1. Ti5Co6Ni in Immm, No. 71, +2.25% shear strain between [010] and [100]: SCAN mean density of states in a window of roughly ±0.4 eV centred on EF 0.732 states/eV per atom
2. β-Li3TaO4 in C2/c, No. 15, -3% uniaxial strain along [100]: DFT (PBEsol) (remark: doubtful) me* 1.60 m_e
3. Ti2NiAl2 in R3m, No. 160: DFT (PBEsol) mean density of states in a window of roughly ±0.2 eV centred on EF 0.834 states/eV per atom
4. MnAl2 in P4/mmm, No. 123, spins parallel: AM05+SOC (remark: doubtful) largest local magnetic moment (spin contribution) 1.159 μ_B
5. ZnGeO3 in R32, No. 155: HSEsol computed smallest valence-to-conduction band gap at the same k-point 4.036 eV
6. LuFe2CoC in P4/mmm, No. 123: r2SCAN+rVV10 net magnetic moment μ 1.14 Bohr magnetons per atom
7. C6H5PO3 in P2_1/m, No. 11, at 1 GPa: rVV10 computed smallest valence-to-conduction band gap at the same k-point 2.358 eV
8. VO in F-43m, No. 216: r2SCAN+SOC (remark: not the ground state) net magnetic moment μ 1.19 Bohr magnetons per atom
9. NaCdF3 in R3c, No. 161, +2% uniaxial strain along [11-20]: DFT-LDA computed smallest valence-to-conduction band gap at the same k-point 3.154 eV
10. Ti6CSb in R-3, No. 148: MACE-MPA-0 (machine-learned potential) average volume per atom 16.1 Å³/atom
11. PtSn4 in Ccce: HSE06 hybrid DFT (remark: doubtful: it includes the strain energy of another functional's geometry) formation energy -0.30 eV atom⁻¹
12. PtTe2 in P6_3/mmc, No. 194: rev-vdW-DF2 average volume per atom 25.8 Å³/atom; vs experiment: PtTe2 (P-3m1): volume 24.43 Å³/atom (diffraction)